First-principles data

| Formula | Symmetry | Case | Method | Remark | Result | experiment |
|---|---|---|---|---|---|---|
| orthorhombic VW2CN2 | Amm2, No. 38 | - | PET-OMat-S (machine-learned potential) | - | minimum optical phonon frequency ω_min at the Γ point (imaginary modes negative) 124.8 cm⁻¹ | - |
| MgZnO2 | P3m1 | Cu substituting for Zn (site 2 of 2), 1 in 8 | PBEsol | - | M_tot per cell 1 Bohr magnetons; largest single-site spin moment (m_max) 0.568 Bohr magnetons | - |
| monoclinic AgP2 | P21/c, No. 14 | (001) slab, t_film = 14.5 Å | PBE | - | average nearest-neighbor distance 2.285 Å; height difference between the highest and lowest nuclei in the film 13.34 Å; shortest interatomic distance d_min 2.102 Å | - |
| CoZnO2 | R-3m | Cr substituting for Co, 1 in 7 | PBEsol | not the ground state | a 2.945 Å; c 15.07 Å; ⟨dNN⟩ (dopant site, 6-fold coordination) 2.022 Å; per-atom volume change ΔV/V0 0.281 % | - |
| monoclinic SnGeSi10 | Pm, No. 6 | - | PBEsol | - | bulk modulus B 85 GPa | - |
| tetragonal LaMn2Si2 | I4/mmm, No. 139 | (101) slab, t_film = 11.3 Å | PBE | - | net spin moment 0.9 μ_B/atom | - |
| CuAl3 | C2/m | (010) surface, 8.3 Å film | r²SCAN | doubtful | density of states within about 0.2 eV of the Fermi energy 0.328 states/eV per atom | - |
| cubic LiAlC | F-43m, No. 216 | - | HSE06@PBE | - | calculated band gap 1.6 eV | - |
| monoclinic ordered WTe0.5S0.5Se | Pm, No. 6 | - | LDA | doubtful: it includes the strain energy of another functional's geometry | ΔH_mix relative to WSSe (Pm) and WTeSe (Pm) 16.67 meV atom⁻¹ | - |
| orthorhombic WTe2 | - | 2D form, layer count 2 | r2SCAN+rVV10 | - | E_vac − EF 4.6 eV | WTe2 (Pmn21): work function 4.9 eV ((001) face, laser ARPES) |
| orthorhombic PbSnS2 | Pmc21, No. 26 | (110) slab, t_film = 11.9 Å | MACE-MPA-0 (machine-learned potential) | - | surface energy γ 0.1 J/m^2 | - |
| tetragonal SiHfO4 | P4/nbm, No. 125 | - | SevenNet-l3i5 (machine-learned potential) | - | V/N 10 Å3/atom | SiHfO4 (I41/amd): volume 10.73 Å³/atom (diffraction) |